Gd3Pd4Zn4 (Immm) | r2SCAN | minimum plasma energy ħω_p over all directions 2.73 eV | maximum plasma frequency over all directions 4.56 eV | ħω_p,a 4.56 eV | plasma frequency along the b axis 2.96 eV | ωp (E ∥ c) 2.73 eV | rms electron velocity at the Fermi level 4.64 10⁵ m/s
V2FeSi (No. 40) | r2SCAN | largest atomic magnetic moment 1.73 Bohr magnetons | volume magnetization μ0M 0.00 T | absolute DOS spin polarization at EF 0.00 % | min(E_non-FM) − EFM -20 meV per magnetic atom
brucite (magnesium hydroxide) | rev-vdW-DF2 | mean atomic volume 8.1 Å^3/atom; vs experiment: volume 8.15 Å³/atom (diffraction)
B2 iron rhodium (No. 221) | r2SCAN | shear modulus of elasticity 86 GPa | Young's modulus 227 GPa; vs experiment: Young's modulus 170 GPa (measured Young's modulus)
anti-Ruddlesden-Popper Sr4P2O (No. 139) | DD-RSH-CAM with spin-orbit coupling | calculated E_gap 2.19 eV
Mg2SnSiAs4 (I-4) | r2SCAN+rVV10 | volumetric mass density 4.08 g/cm3 | decomposition energy (negative if stable) 3 meV/atom | cohesive energy per atom 3.42 eV atom⁻¹
Ca2Pd4Ge3(021) surface (No. 64) | r2SCAN | E_vac − EF 3.27 eV
Sc2Co (No. 140) | PBEsol | formation energy from the elements -0.26 eV atom⁻¹; vs experiment: formation enthalpy -80.09 kJ/mol (powder, direct synthesis calorimetry)
Ba3Al3N5 (P-1) | diffusion Monte Carlo on cohesion (with LDA's fixed nodes, against r2SCAN+rVV10) | cohesive energy correction ΔE_coh from diffusion quantum Monte Carlo -0.19 eV atom⁻¹
AgMg2GaSe4 (No. 121) | HSE06 | calculated E_gap 2.53 eV
HgZn3Te4 (No. 121) | r2SCAN | formation energy from the elements -0.47 eV atom⁻¹
Nb4GaC2(0001) surface (No. 194) | r2SCAN | E_vac − EF 4.66 eV
Na3Fe(CO3)(PO4) (P21/m) | r2SCAN+U | volumetric mass density 3.07 g/cm3 | decomposition energy (negative if stable) -16 meV/atom; vs experiment: density 3.05 g/cm³ (bonshtedtite, X-ray cell)
Hf3Ni4As4 (No. 6) | r2SCAN | mean atomic volume 15.8 Å^3/atom
Zr3TaGa2N2 (No. 156) | r2SCAN | bulk elastic modulus 168 GPa
Li2B2Se5 (No. 15) | diffusion Monte Carlo on cohesion (with LDA's fixed nodes, against r2SCAN) | cohesive energy correction ΔE_coh from diffusion quantum Monte Carlo 0.05 eV atom⁻¹